At the r²SCAN level, Sn₃Ge₈Pb [P3m1, trigonal] (remark: without LO-TO splitting) shows a highest zone-center phonon frequency of 265 cm⁻¹. At the PBEsol+SOC level, Tl3ClBr2 [P-3m1] (remark: without LO-TO splitting) shows a highest zone-center phonon frequency of 135 cm⁻¹. At the r²SCAN level, Ca₂NiPtGa [Imm2, orthorhombic] (at 4.5 GPa) (remark: without LO-TO splitting) shows a highest zone-center phonon frequency of 249 cm⁻¹. According to rev-vdW-DF2, rock-salt ScS [Fm-3m] (-1.5% uniaxial strain along [001]) (remark: without LO-TO splitting) has a highest zone-center phonon frequency of 353 cm⁻¹. According to PBEsol, Ba₂CaWO₆ [Fm3̄m, cubic] (remark: without LO-TO splitting) has a highest zone-center phonon frequency of 836 cm⁻¹. Measurements on Ba2CaWO6 (Fm-3m) find a highest zone-centre phonon of 838 cm⁻¹ (powder, Raman). At the r²SCAN level, Cd2ZnSeTe2 [I-4m2] (+2.4% shear strain between [001] and [100]) (remark: without LO-TO splitting) shows a highest zone-center phonon frequency of 185 cm⁻¹. According to LDA, LiHfNO [P6̄m2, hexagonal] (remark: without LO-TO splitting) has a highest zone-center phonon frequency of 631 cm⁻¹. At the PET-MAD-S 1.6+D3(BJ) (machine-learned potential) level, RhBr3 [C2/m] (at 1 GPa) (remark: without LO-TO splitting) shows a highest zone-center phonon frequency of 250 cm⁻¹. According to r²SCAN, VNbWC3 [I4mm] (+1.5% uniaxial strain along [100]) (remark: without LO-TO splitting) has a highest zone-center phonon frequency of 755 cm⁻¹. At the BEEF-vdW level, MgSnO₃ [P2₁/m, monoclinic] (remark: without LO-TO splitting) shows a highest zone-center phonon frequency of 677 cm⁻¹. At the r²SCAN level, TaPtGe [P2₁/m, monoclinic] (remark: without LO-TO splitting) shows a highest zone-center phonon frequency of 245 cm⁻¹. At the LDA level, CaPbSeO₆ [P312, trigonal] (remark: without LO-TO splitting) shows a highest zone-center phonon frequency of 656 cm⁻¹. At the PET-OMAD-S (machine-learned potential) level, GaAl₂P₂Sb [Imm2, orthorhombic] (remark: without LO-TO splitting) shows a highest zone-center phonon frequency of 411 cm⁻¹. At the r²SCAN level, K₄NiSb₂S₈ [P1̄, triclinic] (remark: without LO-TO splitting) shows a highest zone-center phonon frequency of 407 cm⁻¹. According to PBEsol, Mn₂IrIn [F4̄3m, cubic] (remark: not the ground state; without LO-TO splitting) has a highest zone-center phonon frequency of 230 cm⁻¹. At the LDA level, NaTaF₆ [Fm3̄m, cubic] (remark: without LO-TO splitting) shows a highest zone-center phonon frequency of 719 cm⁻¹. At the PBEsol level, HfZrMoNi [P4mm, tetragonal] (remark: without LO-TO splitting) shows a highest zone-center phonon frequency of 217 cm⁻¹. According to PBEsol, luzonite Cu₃AsS₄ (+3% uniaxial strain along [100], other dimensions held) (remark: without LO-TO splitting) has a highest zone-center phonon frequency of 311 cm⁻¹. At the HSE06 level, Zn₄SSe₃ [P3m1, trigonal] (at 6 GPa) (remark: without LO-TO splitting) shows a highest zone-center phonon frequency of 346 cm⁻¹. At the PBEsol level, NiGe [P4/nmm, tetragonal] (-4.5% biaxial strain in the (110) plane, other dimensions held) (remark: without LO-TO splitting) shows a highest zone-center phonon frequency of 366 cm⁻¹. At the PBEsol level, MnCo₂Ge [Fm3̄m, cubic] (-4.5% biaxial strain in the (001) plane, other dimensions held) (remark: without LO-TO splitting) shows a highest zone-center phonon frequency of 331 cm⁻¹. According to PET-OMat-S (machine-learned potential), Zr2Ir3Ga2 [R-3m] (remark: without LO-TO splitting) has a highest zone-center phonon frequency of 214 cm⁻¹. According to MACE-MPA-0+D3(BJ) (machine-learned potential), CuAgSe₄O₁₀ [P1̄, triclinic] (remark: without LO-TO splitting) has a highest zone-center phonon frequency of 752 cm⁻¹. At the r²SCAN level, CoAu₂In₂ [P3m1, trigonal] (remark: without LO-TO splitting) shows a highest zone-center phonon frequency of 198 cm⁻¹.